compound	space group	case	theory	remark	result	lab value
rutile-type SiO2	-	substitutional silver impurity at the silicon site, 1-in-8 replacement	MACE-MPA-0 (machine-learned potential)	-	substitution energy 10.3 eV	-
Cd10 Hg2 S1 Se1 Te10	P1, triclinic	-	PBEsol	-	mean distance from S to its 4 nearest neighbours 2.583 Å	-
Ga1 P1(110) slab	-	7.8 Å slab	HSE06@PBE	-	electron affinity 3.8 eV	electron affinity = 3.45 eV (single crystal, (110) face, cleaved surface, approximate preliminary value, photoemission)
Al1 Ru1	-	slab cut parallel to the (110) plane, ca. 12 Å thick	PBE	-	work function 4.7 eV	-
chalcopyrite MgSnAs2(110) slab	-	10.8 Å slab	LDA	doubtful: it includes the strain energy of another functional's geometry	surface energy 0.7 J/m²	-
O1 Zn1(10-10) slab	-	8.5 Å slab	LDA	-	computed band gap 1.0 eV	bulk O1 Zn1 (hexagonal, P63mc): band gap = 3.3 eV
Ba2Sr2HfNbTi2O12	P-4m2	-	r²SCAN	-	formation energy -3.4 eV per atom	-
rhombohedral LaGaO3	R-3c	neutral La-on-Ga antisite, 30-atom cell, from the pure elements	PET-OMat-S (machine-learned potential)	-	formation energy -0.7 eV	-
3R-MoTe2	R3m	sheet, 3 layers	PBE0@PBE	-	computed smallest direct gap 2.029 eV	bulk MoTe2 (P63/mmc): smallest direct gap = 1.03 eV (room-temperature photoluminescence)
Hf1 O8 Zr3	Amm2, orthorhombic	neutral hafnium antisite on the zirconium site (site 2 of 2), calculated in a cell of 24 atoms	HSE06@PBE	-	computed widest gap near the Fermi level 6.197 eV; computed gap between filled and empty levels 6.197 eV	-
As5 Li18 Sb1	P-62m, hexagonal	-	PBEsol	-	volume 17 Å³ per atom	-
Ga1 Sb1 Se2 Te1	-	isolated sheet	r2SCAN+rVV10	doubtful	ionization energy 4.5 eV	-
Fe3 Mn2	C2/m, monoclinic	-	MACE-MPA-0 (machine-learned potential)	-	lowest optical phonon at the zone centre (negative if imaginary) 140.9 cm⁻¹	-
Al3 In1	I4/mmm, tetragonal	substitutional lead impurity at the aluminum site (site 2 of 2), 1-in-24 replacement	r²SCAN	-	density of states within about 0.4 eV of the Fermi level 0.407 states/eV per atom	-
Cu2SSe	P3m1	-	PBEsol	-	lattice constant a 3.792 Å; lattice constant c 16.87 Å; density 5.647 g/cm³; mean distance to the nearest neighbour 2.281 Å; mean distance from S to its 4 nearest neighbours 2.251 Å	-
Ag1 Co1(11-20) slab	P-6m2, hexagonal	9.3 Å slab	PBE	doubtful	spin polarisation near the Fermi level -71.80 %	-
Bi3 Se4	R-3m, rhombohedral	substitutional arsenic impurity at the bismuth site (site 1 of 2), 1-in-12 replacement	r2SCAN+rVV10	-	density of states within about 0.4 eV of the Fermi level 0.329 states/eV per atom	-
Ir1 Ni1 Si2(100) slab	Pmn2_1, orthorhombic	7.0 Å slab	LDA	-	density of states within about 0.2 eV of the Fermi level 0.509 states/eV per atom	-
MgCuSn	F-43m	Li substituting for Mg, 1 in 8	r²SCAN	-	lattice constant a 6.163 Å; mean distance from the doped site to its 4 nearest neighbours 2.670 Å; change in volume per atom -0.667 %	-
Eu4 S3 Se1	Pm-3m, cubic	-	MACE-MPA-0 (machine-learned potential)	-	volume 26 Å³ per atom	-
S1 Se1 W1	P-3m1, trigonal	isolated sheet, 1L	PW91	doubtful	ionization energy 5.0 eV	-
Ge2Si	Imma	neutral Ge-on-Si antisite, 30-atom cell	PBE	-	computed widest gap near the Fermi level 0.441 eV; computed gap between filled and empty levels 0.441 eV	-
TaWAs2	Pmm2	Nb substituting for Ta, 12.5% Nb	TPSS	-	density of states within about 0.4 eV of the Fermi level 0.406 states/eV per atom	-
Mo1 Si4 W1(100) slab	C2/m, monoclinic	11.7 Å slab	MACE-MPA-0 (machine-learned potential)	-	surface energy 2.2 J/m²	-